First-principles data

At the HISS+SOC level, ordered Ta<sub>4</sub>Al<sub>0.5</sub>Ga<sub>0.5</sub>Ge in P422 (+2.4% biaxial strain in (001), no Poisson relaxation) shows a calculated energy band gap of 0.0 eV. According to LDA, ordered Mg<sub>0.5</sub>Hg<sub>0.5</sub>Se<sub>0.5</sub>Te<sub>0.5</sub> in P3m1 (remark: doubtful: it includes the strain energy of another functional's geometry) has an E<sub>f</sub> of -0.6 eV per atom. At the GW (G0W0@HSE06) level, Na<sub>2</sub>CuTaS<sub>4</sub> in I-42m shows a calculated lowest direct band-gap energy E<sub>dir</sub> of 2.943 eV. According to r²SCAN, Nb in Fddd (biaxially strained by +1.5% in the (010) plane) (remark: without LO-TO splitting) has a highest phonon wavenumber at q = 0 (without LO–TO splitting) of 217 1/cm. According to GGA-PBEsol, AuGeTe<sub>4</sub> in C2/m (biaxially strained by +2.4% in the (010) plane) (remark: doubtful) has a distance from tellurium to the furthest atom in its first coordination sphere of 3.402 Å. At the GGA-PBEsol level, ordered Rb<sub>0.5</sub>K<sub>0.5</sub>NaSe<sub>0.5</sub>S<sub>0.5</sub> in Imm2 shows a speed of sound (shear waves, polycrystal) of 2.047 km/s and a Debye temperature (elastic) of 224.0 K. At the MS1 level, BaAs2 in C2/c (remark: doubtful) shows a mean atomic volume of 29 Å^3/atom. In the lab, BaAs2 (Pc) shows a volume of 28.99 Å³/atom (diffraction). According to GGA-PBEsol, Zn<sub>3</sub>Sc<sub>2</sub>O<sub>6</sub> in R3m has a total (electronic + ionic) dielectric constant of 16. At the r²SCAN level, FeRhPt4 in Amm2 (remark: doubtful) shows a mean atomic volume of 15 Å^3/atom. At the SevenNet-0+D3(BJ) (machine-learned potential) level, YInSiGeO<sub>7</sub> in P1 shows a mean atomic volume of 13 Å^3/atom. According to rVV10, ordered Rb<sub>2</sub>S<sub>0.5</sub>Se<sub>0.5</sub> in R-3m has a mass per unit volume of 3.076 g/cm3, a mean NN distance of 3.372 Å, a length of lattice vector a of 5.571 Å, a c-axis lattice parameter of 27.29 Å and a mean distance between the rubidium site and the 3 closest atoms of 3.396 Å. According to PET-OMAD-S (machine-learned potential), Ta<sub>2</sub>Nb<sub>4</sub>C<sub>3</sub> in P-3m1 has an E<sub>f</sub> of -0.6 eV per atom.